SnCa₂Ba₄GeTe₈ (space group No. 12) | PBEsol | effective mass of electrons 0.40 m0
Zr₂SrBaO₆ (space group No. 121) | LDA (remark: doubtful) | direction-averaged hole mass m_h (harmonic mean) 2.504 m0
Zn3PbTe4 (space group Pm-3m) | vdW-DF2 | heat of formation -0.20 eV atom⁻¹
α-gallia (space group No. 167), under biaxial strain of -1.2% in the (101̄0) plane | MACE-MPA-0 (machine-learned potential) | strain-induced change in total energy 2.944 meV per atom | average in-plane stress (σ_xx + σ_yy)/2 (tensile > 0) -3.995 GPa
Hf4Fe4Cu2Rh2AlIn3 (space group Fmm2), -1% biaxial strain in the (001) plane | r²SCAN (remark: doubtful) | volume 15.7 Å³ per atom
SnY₂Te₄ (space group No. 8) | TASK (remark: doubtful) | effective mass of electrons 0.44 m0
Zn₃Li₄ (space group No. 139) | r²SCAN | mass density 3.464 g/cm^3 | ⟨d_NN⟩ 2.653 Å | cell length a 3.005 Å | unit-cell parameter c 23.77 Å | Li-site bond length averaged over the 13 nearest neighbours 2.879 Å
In₃HfTi₁₂ (space group No. 44), under 1.5 GPa | r²SCAN | cell length a 5.931 Å | unit cell dimension b 9.515 Å | unit-cell parameter c 10.19 Å | mass density 6.337 g/cm^3 | ⟨d_NN⟩ 2.902 Å | shortest Hf nearest-neighbour distance 2.923 Å
LaPtGeSi (space group Cmcm) | PET-OMat-S (machine-learned potential) (remark: without LO-TO splitting) | top zone-centre optical mode 326 cm-1
BeZnSeTe (space group Pmm2), -2% biaxial strain in the (010) plane | HSE06 | calculated E_g (direct) 2.094 eV
C₄HN₅ (space group No. 14), under biaxial strain of +2.4% in the (010) plane | r2SCAN+D3(BJ) | maximum first-shell bond length around nitrogen 1.340 Å
α-Ga₄GeO₈, uniaxial strain ∥ [010]: -3% | PBEsol | volume 10.8 Å³ per atom; vs measured: unstrained Ga4GeO8 (C2/m): volume = 10.84 Å³/atom (diffraction)
Al₃Ga₂PAs₄ (space group No. 44) | PBEsol | heat of formation -0.40 eV atom⁻¹
AgRuF₆ (space group No. 163), under 20 GPa | SevenNet-0 (machine-learned potential) | volume 11.0 Å³ per atom
PtBaGe₂ (space group No. 166) | HSE06 (remark: doubtful: it includes the strain energy of another functional's geometry) | heat of formation -0.78 eV atom⁻¹
NbLi₃O₈ (space group No. 121) | MACE-MPA-0 (machine-learned potential) | minimum optical phonon frequency ω_min at the Γ point (imaginary modes negative) -26.44 cm-1